PBE run on Sc2InGaN4 (P3m1, trigonal), ordered, space group P3m1, 30% unlike pairs finished: energy of formation = -0.88 eV per atom
PET-OMat-S (machine-learned potential) run on La2Sb (I4/mmm, tetragonal), biaxial ε∥ = -1%, (001) plane finished: volume = 32.5 Å³ per atom [experimental value: unstrained La2Sb (I4/mmm): volume = 32.32 Å³/atom (diffraction)]
PBE run on NaLiIn2Te2 (P-3m1, trigonal) finished: theoretical band gap = 0.00 eV
PBE run on YCoGa5 (P4/mmm), +3% biaxial strain in the (001) plane finished: lattice constant a = 4.354 Å, lattice constant c = 6.718 Å, density = 6.472 g/cm³, mean distance to the nearest neighbour = 2.663 Å, shortest distance from Co to its first shell of neighbours = 2.522 Å, longest distance from Co to its first shell of neighbours = 2.522 Å [experimental value: unstrained YCoGa5 (HoCoGa5-type tetragonal, P4/mmm): a = 4.213, c = 6.793 Å (single crystal, 296 K, single-crystal X-ray diffraction)]
MACE-MPA-0 (machine-learned potential) run on HfGeO4 (P-4m2, tetragonal) finished: volume = 10.8 Å³ per atom [experimental value: HfGeO4 (I41/a): volume = 10.34 Å³/atom (diffraction)]
PBEsol run on NbWAl6 (P4/mmm, tetragonal), 16 GPa (remark: without LO-TO splitting) finished: top optical phonon = 430 cm⁻¹
SevenNet-l3i5 (machine-learned potential) run on AuSn2In2 (C222) (remark: without LO-TO splitting) finished: top optical phonon = 122 cm⁻¹
PBE run on Mg3AsBi (Cmme, orthorhombic), 4 GPa finished: theoretical band gap = 0.00 eV
AM05 run on Hf2ZrSnO8 (Pmm2, orthorhombic) finished: theoretical band gap = 2.55 eV
r²SCAN+rVV10 run on Cd2SSe (Amm2, orthorhombic) finished: energy of formation = -0.57 eV per atom
HSE06 run on AuCl, ultrathin sheet, under an in-plane biaxial strain of +0.5% finished: electron affinity = 3.08 eV
RPBE run on ScSbSe2Te, ultrathin sheet (remark: doubtful) finished: ionization potential = 6.02 eV
LDA run on SnSi7C8 (P3m1, trigonal), shear strain of +4.5% between the [11-20] and [0001] directions finished: hole mass (harmonic mean over directions) = 0.634 m_e
PET-MAD-S 1.6 (machine-learned potential) run on Pd2GeSi (Pmc21, orthorhombic), shear strain of +5.4% between the [001] and [100] directions finished: energy relative to the unstrained cell = 9.556 meV/atom, shear stress = 3.666 GPa
LDA run on SrBiS2F, ultrathin sheet finished: theoretical smallest direct gap = 0.705 eV
PBEsol run on V6O7F5 (Amm2, orthorhombic), ordered, space group Amm2, 43% unlike pairs finished: density = 4.505 g/cm³, mean distance to the nearest neighbour = 1.909 Å, lattice constant a = 8.914 Å, lattice constant b = 6.442 Å, lattice constant c = 6.580 Å
HSE06@PBE run on Ga6Al2TeSe7 (P3m1, trigonal), biaxial ε∥ = -1%, (10-10) plane finished: theoretical smallest direct gap = 1.268 eV
PBEsol run on Na3As (Fm-3m, cubic) (remark: without LO-TO splitting) finished: top optical phonon = 180 cm⁻¹
PBE run on Si3Se2O4 (C2, monoclinic) finished: theoretical band gap = 2.51 eV
PBEsol run on CdZn3Te4 (Cm, monoclinic), biaxial ε∥ = -1.5%, (001) plane finished: mean electron mass = 0.08 electron masses
PBEsol run on ScInO3 (R3c, rhombohedral) finished: lattice constant a = 5.401 Å, lattice constant c = 14.41 Å, density = 5.687 g/cm³, mean distance to the nearest neighbour = 2.070 Å, shortest distance from O to its first shell of neighbours = 2.055 Å, longest distance from O to its first shell of neighbours = 2.271 Å
PET-OMat-S (machine-learned potential) run on CdCo4O5 (Cm, monoclinic) finished: lowest optical phonon at the zone centre (negative if imaginary) = 59.58 cm⁻¹
PET-MAD-S 1.6 (machine-learned potential) run on Y2Sc5N7 (R-3m, rhombohedral) finished: bulk modulus = 174 GPa
HSEsol run on Ta2O5 (I4/mmm, tetragonal) finished: theoretical smallest direct gap = 3.050 eV [experimental value: Ta2O5 (Amm2): band gap = 4.0 eV (powder, diffuse reflectance)]